{"formula": "Hf4AgCu", "sg": "P4/mmm, tetragonal", "xc": "SevenNet-0 (machine-learned potential)", "elastic constant C44 [GPa]": 27.79, "Poisson's ratio (Hill)": 0.402, "longitudinal sound speed in the polycrystalline material [km/s]": 3.546, "polycrystalline transverse sound velocity [km/s]": 1.435, "θD^el [K]": 178.7}
{"formula": "Cd4STe3", "sg": "Pmn21, orthorhombic", "xc": "r2SCAN", "E_form [eV per atom]": -0.6}
{"formula": "Mg2Be3STe4", "sg": "R3m", "xc": "PET-OMat-S (machine-learned potential)", "elastic constant C44 [GPa]": 15.02, "Poisson's ratio (Hill)": 0.368, "longitudinal sound speed in the polycrystalline material [km/s]": 3.938, "polycrystalline transverse sound velocity [km/s]": 1.801, "θD^el [K]": 205.8}
{"formula": "KLi2VO4", "sg": "I-42m", "case": "at 2.5 GPa", "xc": "DD-r²SCANH", "calculated bandgap energy [eV]": 7.3}
{"formula": "Nb2VAu9", "sg": "P-3m1, trigonal", "xc": "HSEsol", "calculated bandgap energy [eV]": 0.0}
{"formula": "Ta2W2MoN5", "sg": "P3m1, trigonal", "case": "+2.4% strain applied along the [0001] axis", "xc": "PET-OMat-S (machine-learned potential)", "energy difference ΔE with respect to the unstrained lattice [meV per atom]": 7.877, "uniaxial normal stress (compression negative) [GPa]": 9.589}
{"formula": "V2Pt", "sg": "Fmmm, orthorhombic", "xc": "HSE06", "average volume per atom [Å3/atom]": 14}
{"formula": "InScCu4", "sg": "F-43m, cubic", "xc": "MACE-MPA-0 (machine-learned potential)", "average volume per atom [Å3/atom]": 15}
{"formula": "chalcopyrite AgAlSe2", "sg": "I-42d", "observed": "refractive index = 2.47 (chalcopyrite)", "xc": "r2SCAN", "lowest zone-center optical phonon frequency (negative if imaginary) [1/cm]": 27.73, "mean electronic dielectric constant ε∞": 6.099, "directionally averaged long-wavelength refractive index": 2.470}
{"formula": "InAl3P3As", "sg": "Pmm2, orthorhombic", "xc": "r2SCAN", "density [g/cc]": 3.381, "mean nearest-neighbour (NN) spacing [Å]": 2.413, "unit-cell edge length a [Å]": 3.980, "b [Å]": 3.981, "c-axis length [Å]": 11.27, "average nearest-neighbor distance at the 4-coordinate In site [Å]": 2.532}
{"formula": "TiCr3", "sg": "Immm, orthorhombic", "xc": "LDA", "E_form [eV per atom]": 0.0}
{"formula": "CuAu-type NiPt", "observed": "Pt0.5Ni0.5 (alloy, disordered fcc, Fm-3m): band gap = 0 eV (a metal, no gap)", "xc": "r2SCAN", "calculated bandgap energy [eV]": 0.0}
{"formula": "LiRh2NiC", "sg": "P4/mmm", "xc": "MACE-MPA-0 (machine-learned potential)", "bulk modulus [GPa]": 153}
{"formula": "titanium diselenide", "sg": "Pbcn, orthorhombic", "xc": "rev-vdW-DF2", "remark": "doubtful", "density of states N(E) averaged over approximately EF ± 0.4 eV [states/eV per atom]": 0.429}
{"formula": "Cd3HgSb4As4", "sg": "R3m, rhombohedral", "xc": "HISS", "average volume per atom [Å3/atom]": 25}
{"formula": "Ga2SnTe", "sg": "I-42d, tetragonal", "xc": "HSE06", "E_form [eV per atom]": -0.2}
{"formula": "quicklime", "sg": "P63/mmc, hexagonal", "case": "biaxial ε∥ = -0.75%, (0001) plane", "observed": "unstrained CaO (Fm-3m): volume = 13.92 Å³/atom (300 K, diffraction)", "xc": "PBEsol", "average volume per atom [Å3/atom]": 13}
{"formula": "Nb4ZnC2S", "sg": "P-6m2, hexagonal", "xc": "SevenNet-0 (machine-learned potential)", "average volume per atom [Å3/atom]": 15}
{"formula": "Rb2AgInF6", "sg": "Fm-3m, cubic", "xc": "HSE06", "remark": "without LO-TO splitting", "highest phonon wavenumber at q = 0 (without LO–TO splitting) [1/cm]": 515}
{"formula": "Ir2RhZn", "sg": "I-4m2", "xc": "HSEsol", "density of states N(E) averaged over approximately EF ± 0.2 eV [states/eV per atom]": 0.440, "avg. Fermi velocity vF [10⁵ m/s]": 5.474}
{"formula": "Zn5Se3STe", "sg": "Cm, monoclinic", "case": "ε_biax = +2% in the (001) plane, all other strains zero", "xc": "r²SCAN0", "calculated minimum direct band gap [eV]": 2.853}
{"formula": "TiMoSi3C5", "sg": "P3m1", "xc": "PET-OMat-S (machine-learned potential)", "elastic constant C44 [GPa]": 53.82, "Poisson's ratio (Hill)": 0.307, "longitudinal sound speed in the polycrystalline material [km/s]": 8.455, "polycrystalline transverse sound velocity [km/s]": 4.461, "θD^el [K]": 657.1}
{"formula": "InSbS2", "sg": "P4/mmm, tetragonal", "xc": "PBEsol", "elastic constant C44 [GPa]": 8.00, "Poisson's ratio (Hill)": 0.376, "longitudinal sound speed in the polycrystalline material [km/s]": 4.069, "polycrystalline transverse sound velocity [km/s]": 1.813, "θD^el [K]": 215.6}
{"formula": "LaPdPb", "sg": "P63mc", "xc": "PET-OMAD-S (machine-learned potential)", "elastic constant C44 [GPa]": 29.39, "Poisson's ratio (Hill)": 0.376, "longitudinal sound speed in the polycrystalline material [km/s]": 3.042, "polycrystalline transverse sound velocity [km/s]": 1.357, "θD^el [K]": 155.8}